## L12 Ga3Sc
LAK results
volume per atom: 18 Å^3/atom
experimental value: volume = 17.17 Å³/atom (diffraction)

## wurtzite cadmium telluride
Stillinger-Weber (force field) results
volume per atom: 34 Å^3/atom
experimental value: CdTe (F-43m): volume = 34.01 Å³/atom (diffraction)